First-principles data

HfO10Sc4Ti in Amm2
functional: PBEsol
effective mass of electrons: 3.17 m0

Cu2HfS3 in P21/m
functional: MS2
remark: doubtful
effective mass of electrons: 1.00 m0

S3Se5Sn3Ti in Pm
functional: r2SCAN+rVV10
effective mass of electrons: 0.68 m0

As2BaO8Se in C2/m
functional: PBEsol
effective mass of electrons: 0.66 m0

Bi2GeS4 in R-3m, ultrathin sheet, 1-layer-thick film
functional: optB86b-vdW
effective mass of electrons: 0.16 m0

strontium zinc oxide in P3121
functional: PBEsol
effective mass of electrons: 0.36 m0

Bi2OSr4 in I4/mmm
functional: MS-PBEl
effective mass of electrons: 0.21 m0

α-strontium uranate
functional: rMS-RPBEl
remark: doubtful
effective mass of electrons: 4.33 m0

TlAsS2 in P-1, sheet, 2 layers
functional: SG4
effective mass of electrons: 0.37 m0

bismuth tellurochloride in P63mc
functional: rev-vdW-DF2
effective mass of electrons: 0.19 m0
expt.: BiTeCl (P63mc): electron mass 0.191 m_e (doped, in the basal plane, Shubnikov-de Haas oscillations)

Be6Mn8O24SSeSi6 in P23
functional: r²SCAN
remark: not the ground state; doubtful: two programs disagree under PBEsol
effective mass of electrons: 0.41 m0

S2SnZn in Cm
functional: rev-vdW-DF2
effective mass of electrons: 0.32 m0